Simulation summary

| formula | symmetry | system | theory | remark | result | experiment |
|---|---|---|---|---|---|---|
| Mg3Ga2Si3N8 | #81 | neutral Mg vacancy (site 2 of 2), 32-atom cell | r2SCAN | - | net μ_spin per cell 2 Bohr magnetons; maximum site-projected spin moment 0.361 Bohr magnetons | - |
| TaNb2W5 | #139 | - | HSE06 | - | DOS near EF (about ±0.4 eV) 0.455 states/eV per atom | - |
| MgBiS2Br(100) slab | #12 | 12.6 Å film | PBEsol | - | computed Eg^dir 1.337 eV | - |
| Ni7Au2 | #162 | Cu incorporated on the Ni sublattice (next to 6 Au and 6 Ni), 1 in 21 | r2SCAN | - | a 4.535 angstrom; cell parameter along the c axis 6.243 angstrom; average distance from the dopant site to its 12 nearest neighbors 2.633 angstrom; change in cell volume per atom 0.412 % | - |
| MnPdAl2 | #123 | - | PET-OMat-S (machine-learned potential) | - | lowest optical phonon frequency at Γ (imaginary shown as negative) 121.4 cm-1 | - |
| ZrPd6Zn | P4/mmm | neutral Zr vacancy, 32-atom cell | PBEsol | - | DOS near EF (about ±0.4 eV) 0.795 states/eV per atom | - |
| BaWO4 | C2/c | V substituting for W, 1 in 4 | r2SCAN | - | net μ_spin per cell 0.999 Bohr magnetons; maximum site-projected spin moment 0.232 Bohr magnetons | - |
| Mg3MoO6 | #146 | Sb incorporated on the Mg sublattice (site 1 of 3), 1 in 21 | r2SCAN+D3(BJ)-ATM | - | computed largest eigenvalue gap in the neighborhood of the Fermi level 2.265 eV; computed highest occupied to lowest unoccupied eigenvalue gap 0.432 eV | - |
| Au2In3 | P63/mmc | (0001) surface, 13.2 Å film | vdW-DF | - | vacuum work function 3.62 eV | - |
| RbNiC2N2Br | #139 | neutral Rb vacancy, 28-atom cell | LDA | - | net μ_spin per cell 3 Bohr magnetons; maximum site-projected spin moment 1.219 Bohr magnetons | - |
| Ag2Ga4As2SeS3 | #5 | - | PET-OMat-S (machine-learned potential) | - | GH 25.03 GPa; Hill Young's modulus EH 65.45 GPa; highest zone-center phonon frequency of the computed cell 308.0 cm-1; E_mix (ref. AgGa2AsSe2 and AgGa2AsS2, both I-4m2) -0.170 meV per atom; ν_VRH 0.307; longitudinal acoustic velocity (polycrystalline average) 4.309 km/s | - |
| Cu3Sn | P63/mmc | (10-10) surface, 9.5 Å film | HISS | doubtful: it includes the strain energy of another functional's geometry | surface energy per unit area 1.05 J/m2 | - |
| Ta3Cr8Ga | #156 | Mo incorporated on the Cr sublattice (site 2 of 4), 1 in 24 | r2SCAN | - | a 4.843 angstrom; cell parameter along the c axis 7.986 angstrom; average distance from the dopant site to its 6 nearest neighbors 2.497 angstrom; change in cell volume per atom 1.084 % | - |
| perovskite YGaO3 | #62 | Al incorporated on the Ga sublattice, 1 in 8 | PBEsol | - | substitution energy E_sub -2.97 eV | - |
| ordered Sr0.5Ca0.5Si2 | #164 | Na incorporated on the Ca sublattice, 1 in 4 | r2SCAN | - | substitution energy E_sub 1.28 eV | - |
| Zr2NiAsP | #194 | neutral antisite P on the As sublattice, 30-atom cell, from the pure elements | MACE-MPA-0 (machine-learned potential) | - | formation enthalpy -0.62 eV | - |
| Sr2YScAg2S2Se4 | C2/m | - | BLYP | - | E_mix (ref. SrYAgSSe2 and SrScAgSSe2, both Cmcm) 1.020 meV per atom | - |
| NaCl | Immm | under +0.75% of biaxial strain in the (110) plane | PBE0@PBE | - | computed largest eigenvalue gap in the neighborhood of the Fermi level 7.189 eV; computed highest occupied to lowest unoccupied eigenvalue gap 7.189 eV | unstrained NaCl (Fm-3m): band gap 8.5 eV |
| ordered WGe0.5Si1.5 | #11 | Al incorporated on the Ge sublattice, 1 in 4 | optB88-vdW | - | DOS near EF (about ±0.4 eV) 0.213 states/eV per atom | - |
| SrIrO4 | #15 | - | MACE-MPA-0 (machine-learned potential) | - | cell volume per atom 15.4 Å^3/atom | - |
| YAP (YAlO3) | - | (001)-oriented surface, 7.7 Å film | MACE-MPA-0 (machine-learned potential) | - | surface energy per unit area 1.33 J/m2 | - |
| Rh3Co4(11-20) slab | #160 | 6.5 Å film | PBEsol | - | average nearest-neighbor distance ⟨dNN⟩ 2.413 angstrom; distance between the top and bottom atomic planes of the slab 5.144 angstrom; shortest nearest-neighbor distance 2.301 angstrom | - |
| Sr3Pd3Ga2Sn | #38 | - | PBEsol | - | heat of formation -0.65 eV atom⁻¹ | - |
| La3PdIn11 | #123 | neutral La vacancy (12-fold site), 30-atom cell, from the pure elements | PBEsol | - | formation enthalpy 2.87 eV | - |